DFT results

According to HSE06, SrGa4O7 (C2/c) (under uniaxial strain of +1.6% in the [001] direction) has a calculated lowest direct band-gap energy E_dir of 4.382 eV, a strain energy of 1.691 meV/atom and a uniaxial stress (tension positive) of 2.371 GPa.
According to PBEsol+SOC, NaLiRaSnSe4 (I-4) (remark: doubtful) has a direction-averaged hole mass mh (harmonic mean) of 0.516 m0.
At the r²SCAN+rVV10 level, B4N2AsP (Pm) (at a pressure of 1.5 GPa) shows an average DOS within approximately ±0.2 eV of the Fermi level of 0.015 states/eV per atom.
According to PBEsol, Fe3PbSb2 (P-6m2) has a S-wave velocity of the polycrystalline material of 2.189 km s⁻¹ and a ΘD (elastic) of 276.6 K.
At the r²SCAN level, Te2SeSO8 (Cm) shows a mean atomic volume of 15.4 A^3/atom.
At the r²SCAN+D3(BJ) level, LiBrF2 (P63/mmc) shows a wavenumber of the lowest-lying optical phonon at the Brillouin zone centre (negative if imaginary) of -75.96 cm-1.
According to evGW0@r²SCAN, beta-Ge3N4 (P63/m) has a calculated lowest direct band-gap energy E_dir of 4.267 eV.
At the BEEF-vdW level, Ti3Cr2 (R-3m) shows a wavenumber of the lowest-lying optical phonon at the Brillouin zone centre (negative if imaginary) of 171.4 cm-1.
According to r²SCAN+D3(BJ)-ATM, CsLuTeSe (R3m) has a mean atomic volume of 34.1 A^3/atom.
At the PBEsol level, RhPt2Ga2 (P-3m1) shows an average DOS within approximately ±0.2 eV of the Fermi level of 0.218 states/eV per atom, a Voigt–Reuss–Hill shear modulus of 66.89 GPa, a polycrystalline Young's modulus (Hill) of 179.7 GPa, an elastic stiffness coefficient c11 of 285.5 GPa, an elastic stiffness coefficient c12 of 145.8 GPa and an elastic stiffness coefficient c13 of 141.0 GPa.
According to r²SCAN, PbS (P21/m) (at a pressure of 1.5 GPa) has a wavenumber of the lowest-lying optical phonon at the Brillouin zone centre (negative if imaginary) of 34.12 cm-1.
At the optB86b-vdW level, Co2Al3RuCu2 (I4mm) (remark: doubtful: it includes the strain energy of another functional's geometry) shows a formation energy referenced to the P4/mmm phases of CoRu2Cu and CoAl2Cu of 29.67 meV/atom.
As measured, ZnGa2Se4 (I-4) has a band gap of 2.2 eV (defect chalcopyrite, 298 K, approximate). At the HSE06@PBE level, defect chalcopyrite ZnGa2Se4 shows a calculated band gap Eg of 2.41 eV.
At the AM05 level, BaBi2Al2O7 (R32) (+1.5% equibiaxial strain in (0001)) shows a mean atomic volume of 18.5 A^3/atom.
According to SCAN+rVV10, YBiO3 (R3c) has a mean atomic volume of 15.5 A^3/atom.
At the mBEEF level, ordered In0.2Al0.8P0.6As0.4 (I-4m2) shows a mean atomic volume of 22.3 A^3/atom.
According to PBEsol, LuZnPO (R-3m) (remark: without LO-TO splitting) has a highest-frequency Γ mode without LO–TO splitting of 479 cm-1.
According to SevenNet-l3i5 (machine-learned potential), Zr2Ir3In2 (R-3m) (remark: without LO-TO splitting) has a highest-frequency Γ mode without LO–TO splitting of 183 cm-1.
According to r²SCAN, ZrPtSSe3 (P3m1) has a calculated lowest direct band-gap energy E_dir of 0.972 eV.
According to PET-OMat-S (machine-learned potential), ordered Ga0.5Al0.5As0.25Sb0.75 (P3m1) (remark: without LO-TO splitting) has a highest-frequency Γ mode without LO–TO splitting of 319 cm-1.
At the PBEsol level, Ca2LaAl9 (R-3m) (remark: without LO-TO splitting) shows a highest-frequency Γ mode without LO–TO splitting of 370 cm-1.
When TaIr (Pmma) is measured, the volume is 15.47 Å³/atom (diffraction). According to r²SCAN-L, L10 TaIr has a mean atomic volume of 16.1 A^3/atom.
At the PBEsol level, NaLiBeS2 (Ima2) (remark: doubtful) shows a direction-averaged hole mass mh (harmonic mean) of 1.066 m0.
Measurements on HgO (montroydite, Pnma) find a band gap of 1.9 eV. According to r²SCAN, HgO (P63mc) has a calculated band gap Eg of 0.00 eV.